Gd3SbO3 [C2/m] / PBEsol (remark: not the ground state) / cell parameter a: 13.19 Å / b-axis lattice constant: 3.865 Å / cell parameter along the c axis: 11.77 Å / lattice parameter β (conventional cell): 118.7 ° [measured: a = 13.272, b = 3.897, c = 11.878 Å (293 K, X-ray diffraction, on the paper's own axes)]
hexagonal CsGdS2 (cesium gadolinium sulfide) [P63/mmc, No. 194], neutral Cs vacancy, pure-element reservoirs, 32-atom supercell / SevenNet-0 (machine-learned potential) / formation energy E_f: 2.1 eV
monoclinic Ru2O5 (ruthenium oxide) [C2/c, No. 15], O-site N (site 3 of 3), 1-in-20 replacement / PBEsol / substitutional energy: 2.8 eV
BeTl2SiTe4 [I-42m] / PET-OMat-S (machine-learned potential) / Voigt–Reuss–Hill shear modulus: 12.16 GPa / aggregate Young's modulus Y (VRH): 31.00 GPa / elastic stiffness coefficient c11: 33.92 GPa / elastic stiffness coefficient c12: 15.30 GPa / elastic stiffness coefficient c13: 11.96 GPa / elastic stiffness coefficient c33: 65.87 GPa
tetragonal Nb2Se (niobium selenide) [P4/nmm, No. 129] / r2SCAN (remark: doubtful: it includes the strain energy of another functional's geometry) / formation energy from the elements: -0.6 eV per atom
ZrPtGa [P63/mmc], neutral Zr-on-Pt antisite, 36-atom cell / r²SCAN+SOC / electronic DOS in a window of about ±0.4 eV centered on the Fermi energy: 0.556 states/eV per atom
monoclinic Hf-Pd-Cu compound HfPd5Cu2 [C2/m, No. 12], neutral Pd vacancy (next to 4 Hf and 8 Pd), supercell size: 32 atoms / HSE06 / electronic DOS in a window of about ±0.4 eV centered on the Fermi energy: 0.227 states/eV per atom
orthorhombic Nb2W2Ge3Si5 [Pmm2, No. 25], Ge-site As (site 2 of 3), 1-in-6 replacement / r2SCAN / electronic DOS in a window of about ±0.4 eV centered on the Fermi energy: 0.258 states/eV per atom